Computed values

Crystal; Space group; System; Method; Remark; Result; measured
Be3Zn2CdSe3Te3; Cm; -; HSE12s; -; calculated smallest direct gap 1.841 eV; -
Mg2ZrCu4Ge; P4/mmm; -; HSE06 hybrid DFT; -; lowest optical phonon at the zone centre (negative if imaginary) 70.22 cm⁻¹; -
Ca4PSe2Cl; I4/mmm; -; r2SCAN meta-GGA; -; "elastic constant C33 80.59 GPa; elastic constant C44 26.84 GPa; Poisson's ratio (Hill average) 0.220; longitudinal speed of sound in a polycrystal 5.411 km/s; transverse speed of sound in a polycrystal 3.243 km/s; elastic Debye temperature 362.1 K"; -
8H-SiC; P63mc; -2.4% biaxial strain in the (11-20) plane; r2SCAN meta-GGA; -; volume 10 Å³/atom; unstrained SiC (8-layer polytype, P63mc): volume = 10.34 Å³/atom (diffraction)
TiNbSn2As2; P4mm; +1.5% biaxial strain in the (001) plane; r2SCAN meta-GGA; -; "lattice constant a 3.891 Å; lattice constant c 8.073 Å; density 7.173 g/cm³; mean distance to the nearest neighbour 2.697 Å; shortest distance from Nb to its first shell of neighbours 2.706 Å; longest distance from Nb to its first shell of neighbours 2.986 Å"; -
Sn2Te2Se; Cmc21; -; HSE06 hybrid DFT; -; density of states within about 0.2 eV of the Fermi level 0.400 states/eV per atom; -
Ag2AlO4; I41/a; -; r2SCAN meta-GGA; -; volume 11 Å³/atom; -
octachloronaphthalene; P21/c; -; HSE06+D3(BJ); -; calculated band gap 3.0 eV; -
carbon tetrafluoride; Cmc21; at 1 GPa; rev-vdW-DF2; -; electron effective mass 0.68 m_e; -
CrB-type niobium monoboride; -; +2.25% biaxial strain in the (001) plane; r2SCAN meta-GGA; -; volume 12 Å³/atom; unstrained NbB (Cmcm): volume = 11.39 Å³/atom (diffraction)
BaCu2SnGe; I4mm; +2.4% biaxial strain in the (001) plane, other dimensions held; MACE-MPA-0 (machine-learned potential); -; "energy relative to the unstrained cell 10.12 meV/atom; mean in-plane stress, positive in tension 2.835 GPa"; -
ordered ScTe0.75Se0.25; Pm-3m; Imma order with 50% unlike pairs; PET-MAD-S 1.6 (machine-learned potential); -; "transverse speed of sound in a polycrystal 2.414 km/s; elastic Debye temperature 277.5 K"; -
Li2Ge2S3; C2/m; -; DFT (PBEsol); -; electron effective mass 0.37 m_e; -
IrCo2Ni2Al5; R3m; -; HSE06 hybrid DFT; doubtful: it includes the strain energy of another functional's geometry; formation energy -0.8 eV/atom; -
MgCd6Te7; R3m; on the lattice of MgZn6Te7; HSE06 hybrid DFT; -; calculated band gap 2.3 eV; -
BaSrZrTaO6; P4/nmm; +1.5% shear strain between [001] and [110]; r²SCAN+SOC; -; density of states within about 0.4 eV of the Fermi level 0.198 states/eV per atom; -
MgHgZn2TeSe3; Cm; Cm order with 50% unlike pairs; DFT (PBEsol); -; volume 26 Å³/atom; -
B-tantalum pentoxide; -; -4.5% uniaxial strain along [100]; MACE-MPA-0 (machine-learned potential); -; volume 12 Å³/atom; unstrained Ta2O5 (Pmmm): volume = 12.73 Å³/atom (diffraction)
Ti3PbO; Pm-3m; -; PBEsol+DMFT; -; "largest lasting moment of a d shell in the paramagnet 0.616 μB; largest instantaneous moment of a d shell 1.722 μB; mass enhancement of the quasiparticles 1.700"; -
YScTe4; C2; -; DFT-LDA; doubtful: it includes the strain energy of another functional's geometry; energy relative to the C2/c order -13.44 meV/atom; -
HfTaSeTe3; Pm; -2% biaxial strain in the (001) plane; HISS; -; density of states within about 0.2 eV of the Fermi level 0.365 states/eV per atom; -
Co2BiCu2In; P3m1; -; HSE06 hybrid DFT; -; calculated band gap 0.0 eV; -
CoAg2Cu2; I4/mmm; -; HSE06 hybrid DFT; -; magnetic moment 0.4 μB/atom; -
Sr2Mn4Si3Ge; Amm2; -; r2SCAN meta-GGA; -; "density of states within about 0.2 eV of the Fermi level 0.437 states/eV per atom; spin polarisation near the Fermi level -31.80 %; largest spin moment on one atom 2.444 μB"; -